First-principles data

Formula	Symmetry	System	Theory	Result	expt.
Mg3Zn2O5	I4/mmm	at 6 GPa	DFT-r2SCAN	unit-cell parameter a 2.960 Å; c 20.95 Å; volumetric mass density 5.133 g/cm³; mean nearest-neighbour distance 2.076 Å; shortest bond length from O to its first coordination sphere 2.058 Å; longest O bond length in the first coordination shell 2.136 Å	-
Ca2V2O7	P-1	-	DFT-r2SCAN	unit-cell parameter a 6.662 Å; b-axis lattice constant 6.944 Å; c 7.024 Å; volumetric mass density 3.377 g/cm³; mean nearest-neighbour distance 1.819 Å; shortest bond length from V to its first coordination sphere 1.654 Å	a = 6.667, b = 6.92, c = 7.016 Å (X-ray diffraction, on the paper's own axes)